Computed values

- ordered TiSi$_{0.75}$Ge$_{0.25}$ [Fmmm, No. 69], neutral Si-site vacancy (VSi) (next to 2 Ge, 2 Si and 8 Ti), 32-atom cell: r2SCAN avg. 1NN radial relaxation around the defect (+ outward, − inward) -0.015 Å, maximum host-atom displacement 0.067 Å
- In$_{5}$GaP$_{6}$ [P31m, No. 157]: PBE computed band gap 0.59 eV
- Si$_{3}$Ge$_{2}$Sn [Imm2, No. 44], (100) facet, 8.1 Å film, hydrogen-capped: SCAN ionization potential 4.67 eV
- Ba$_{3}$HfTi$_{2}$O$_{9}$ [P$\bar{3}$m1, No. 164]: SevenNet-l3i5 (machine-learned potential) Hill shear modulus 96.04 GPa, Hill-averaged Young's modulus 239.8 GPa, c$_{11}$ 290.1 GPa, c$_{12}$ 96.17 GPa, c$_{13}$ 91.17 GPa, c$_{33}$ 292.5 GPa
- RuNiAl$_{4}$ [R$\bar{3}$m, No. 166], Pd substituting for Ru (PdRu), 1 in 4: PBE (remark: doubtful: it includes the strain energy of another functional's geometry) substitutional energy -0.93 eV
- matlockite-type BaFI [P4/nmm], (100) surface, 9.2 Å film: PBE+D3(BJ) computed band gap 3.71 eV
- CoAuAs$_{2}$S$_{2}$ [P2$_{1}$, No. 4], (100) facet, 11.8 Å film: PBEsol DOS within ~0.2 eV of E$_{F}$ 0.500 states/eV per atom
- NbSiC$_{2}$ [R3m, No. 160]: PBE lowest Γ-point phonon frequency excluding acoustic modes (imaginary reported as negative) 140.7 1/cm
- Sc3InGa2N6 [P2/m]: PBE (remark: doubtful: it includes the strain energy of another functional's geometry) heat of formation -0.83 eV per atom
- Pb$_{4}$CdTe$_{5}$ [I4/m, No. 87], (110) facet, 7.1 Å film: HSE06 computed lowest direct bandgap 1.563 eV
- ruthenium, (10$\bar{1}$0) surface slab, about 7 Å thick, with Pt for the outermost Ru: PBEsol (remark: doubtful) DOS within ~0.2 eV of E$_{F}$ 1.162 states/eV per atom
- AlGaMgO$_{4}$ [R3m, No. 160], (11$\bar{2}$0) facet, 7.9 Å film: PBEsol ionization potential 5.80 eV
- ordered PtCd$_{0.5}$Zn$_{0.5}$ [P4/mmm, No. 123], (110) facet, 4.1 Å film: LDA computed band gap 0.00 eV
- YScInN$_{3}$ [P3m1, No. 156], Ti substituting for Sc (TiSc), 1 in 4: vdW-DF (remark: doubtful: it includes the strain energy of another functional's geometry) substitutional energy 1.46 eV
- BiGeSbTe₄ [P2/m], 2D sheet, 1-layer-thick film: rev-vdW-DF2 CBM depth below vacuum 4.33 eV
- RbAgHfTe$_{3}$ [P2$_{1}$/m, No. 11], (010) facet, 4.2 Å film: PBEsol surface energy σ 0.27 J/m^2
- La$_{2}$PdCuSb$_{4}$ [P$\bar{4}$m2, No. 115], neutral Sb on the Cu site (SbCu), 32-atom cell: PBEsol DOS within ~0.4 eV of E$_{F}$ 0.408 states/eV per atom
- Pd2SiGe [P21]: PET-OMat-S (machine-learned potential) heat of formation -0.37 eV per atom
- ScInO$_{3}$ [R$\bar{3}$, No. 148], (0001) facet, 19.4 Å film: LDA ionization potential 6.53 eV
- pyrite-type platinum diarsenide, Ir substituting for Pt (IrPt), 1 in 8: LAK (remark: doubtful: it includes the strain energy of another functional's geometry) substitutional energy 0.25 eV
- CdZn4Se5 [Cm]: PBE0@PBE computed band gap 2.59 eV; vs measured: Cd0.2Zn0.8Se (alloy, zincblende, F-43m): band gap 2.37 eV (film, 300 K, spectroscopic ellipsometry)
- B1 strontium oxide, (110) facet, 3.6 Å film: SevenNet-0+D3(BJ) (machine-learned potential) surface energy σ 1.05 J/m^2
- Mg4SiGe [P4/mmm], (101) surface, 10.9 Å film: MACE-MPA-0+D3(BJ) (machine-learned potential) surface energy σ 0.92 J/m^2
- aluminum tantalate [C2/m, No. 12], (001) facet, 6.2 Å film: PBE0@PBE CBM depth below vacuum 1.54 eV
- ordered Si$_{0.5}$Sn$_{0.5}$ [Fm$\bar{3}$m, No. 225]: PBE B$_{0}$ 67 GPa
- cubic spinel cadmium indate, neutral H interstitial ($\mathrm{H_{i}}$), 28-atom cell: PBE computed largest energy gap near the Fermi level 0.723 eV, computed occupied-unoccupied gap 0.000 eV
- MgIn$_{5}$ [P$\bar{6}$2m, No. 189]: PBE DOS within ~0.2 eV of E$_{F}$ 0.503 states/eV per atom
- HfZrO4 [P21/m], (001) surface, 7.1 Å film: revPBE (remark: doubtful: it includes the strain energy of another functional's geometry) surface energy σ 1.07 J/m^2
- LiBaPdH3 [P63/mmc]: PBE m$_{h}$* (harmonic average over directions) 0.475 m₀, Hill shear modulus 16.63 GPa, Hill-averaged Young's modulus 43.66 GPa, c$_{11}$ 72.43 GPa, c$_{12}$ 36.23 GPa, c$_{13}$ 7.77 GPa
- ordered AlP$_{0.4}$As$_{0.6}$ [I$\bar{4}$m2, No. 119], (100) facet, 7.9 Å film: HSE06 computed lowest direct bandgap 2.346 eV
- indium monotelluride [R3m, No. 160], neutral In-site vacancy (VIn) (site 1 of 2), under +1.2% of biaxial strain in the (0001) plane, 28-atom cell, In-rich: LDA (remark: doubtful: it includes the strain energy of another functional's geometry) formation energy E$_{f}$ 1.78 eV
- rock salt tin selenide [Fm$\bar{3}$m, No. 225], (001) facet, 14.9 Å film: PBEsol ionization potential 4.06 eV; vs measured: SnSe (orthorhombic (GeS-type, Pnma)): ionisation energy 4.92 eV ((100) face, XPS secondary cut-off)